Computed values

Crystal	Symmetry	Case	Functional	Remark	Result	measured
Li2ThSn	Fm-3m	-	PBE	-	magnetic moment 0.00 μB per atom	-
LuCoNi	Imma	(011) surface	RPBE	on (011), nearest to Co and Ni	E_a(N2(g) dissociative adsorption, RPBE) 0.28 eV; dissociation barrier of adsorbed N2 (RPBE) 1.41 eV; RPBE energy of the N2 dissociation transition state relative to the gas-phase molecule and clean surface 0.28 eV; dissociative chemisorption energy of N2 with fragments on neighbouring sites at the RPBE level -0.92 eV	-
KZr3Se4	P-6m2	-	r²SCAN	-	crystal density 5.83 g cm⁻³; E_compound − E_competing phases 41 meV atom⁻¹; crystal binding energy relative to isolated atoms 5.03 eV/atom; electronic density of states at the Fermi level N(E_F) 0.49 per eV per atom	-
ferric arsenate	P-1	-	a learned potential, on a structure that the potential relaxed and DFT didn't	-	mean atomic volume of the structure optimised with a machine-learned potential and not with DFT 13.26 Å³ per atom; MLIP formation energy (MLIP-relaxed structure, no DFT relaxation) -1.578 eV/atom; MLIP energy above competing phases (MLIP-relaxed structure, no DFT relaxation) 5 meV atom⁻¹	FeAsO4 (P21/c): volume = 12.36 Å³/atom (diffraction), formation enthalpy = -1.553 eV/atom (298.15 K, calorimetry)
Hf2N2Po (0001) surface	P-3m1	differently terminated	r2SCAN+rVV10	-	surface formation energy 1.21 J/m²	-
AlSb on Ga2AsSb (ε = +0%) with cation-first stacking	-	-	VASP (LAK)	positive if it keeps its carrier in the second material	valence band discontinuity -0.0316 eV; conduction band offset (CBO) 0.579 eV	-
ZnTe–CdTe alloy (1% CdTe) doped with As to 10^17.5 cm⁻³ and grown at 950 °C, anion share 0.5 and a hydrogen partial pressure of 10^0 bar	-	-	our DFT code (r2SCAN)	in holes, at the solubility limit	base-10 logarithm of the doping limit per cm³ 20.16	-
Si: silicon with 1 B added and 4 Si removed, in charge state −2, structure aeebd2	-	-	our DFT code (PBEsol)	-	net change in energy since the start -0.72 eV	-
Ir3Zn	Pmmn	-	r²SCAN	-	V/N 14.1 Å³ per atom	-
ScPd2Sb	Fm-3m	-	r²SCAN	-	crystal density 8.90 g cm⁻³; crystal binding energy relative to isolated atoms 4.54 eV/atom; electronic density of states at the Fermi level N(E_F) 0.32 per eV per atom	-
SrAuSi	I-4m2	-	r²SCAN	-	magnetic moment 0.00 μB per atom	-
La2TeS2	Immm	-	r2SCAN+rVV10	-	enthalpy of formation -2.24 eV/atom	-